DFT results

When CrAg5 [Cmmm] (spins up-up-down) is calculated with DFT (LDA), the magnetic moment is 0.2 Bohr magnetons per atom.
When tetragonal Ni1 O1 Te1 [P4/nmm] is calculated with PET-OMat-S (machine-learned potential) (remark: doubtful: it relaxed to a cell whose proportions differ from the given one's by over 8%), the isotropic shear modulus μ (Hill approximation) is 25.24 GPa, the E_Hill is 65.96 GPa, the c11 is 160.6 GPa, the c12 is 103.7 GPa, the c13 is 28.12 GPa and the c33 is 39.09 GPa.
We ran rSCAN on tetragonal hafnium iridium silicide Hf2IrSi2 [P4/mbm] (+4.5% shear strain between [100] and [001]) and found that its N(E) within ~0.2 eV of E_F is 0.381 states/eV per atom.
When MoSe2 [P-6m2] (at 1 GPa) is calculated with HSE06+D3, the computed smallest direct gap is 2.045 eV and the median of the optical transition energies is 4.846 eV. As measured, MoSe2 (P63/mmc) at ambient pressure has a smallest direct gap of 1.47 eV (single crystal, optical absorption).
When trigonal intermetallic CoCu2 [P-3m1] is calculated with DFT-HSE06, the magnetic moment is 0.7 Bohr magnetons per atom.
When trigonal Ba3 Mn1 O6 Sb2 [P-3m1] (at 3 GPa) is calculated with DFT-HSE06, the largest local magnetic moment (spin contribution) is 4.468 μB.
We ran DFT-PBEsol on rhombohedral As1 Ga2 N1 [R3m] (+1.6% biaxial strain in the (0001) plane, other dimensions held) and found that its N(E) within ~0.2 eV of E_F is 0.132 states/eV per atom, its strain energy per atom is 5.581 meV atom⁻¹ and its average in-plane stress (tensile positive) is 3.235 GPa.
We ran r2SCAN+D3(BJ) on monoclinic C2 F6 Se1 [P21/m] (at 3 GPa) and found that its electron band mass is 1.64 mₑ.
We ran DFT-PBEsol on rhombohedral bismuth indium iron oxide BiIn2FeO6 [R3] (remark: not the ground state) and found that its lowest q = 0 optical phonon frequency ν_opt (minus sign if imaginary) is 106.0 cm-1.
We ran SevenNet-0 (machine-learned potential) on Sr3ScPt4 [P4/mmm] and found that its average volume per atom is 23 Å³ per atom.
When triclinic C6H4BrNO2 [P-1] (at 1.5 GPa) is calculated with r2SCAN+D3(BJ)-ATM, the directional harmonic mean hole mass ⟨1/m_h*⟩⁻¹ is 2.623 mₑ.
We ran r2SCAN+rVV10 on La3Hg2Sn4 [C2/m] and found that its N(E) within ~0.2 eV of E_F is 0.354 states/eV per atom.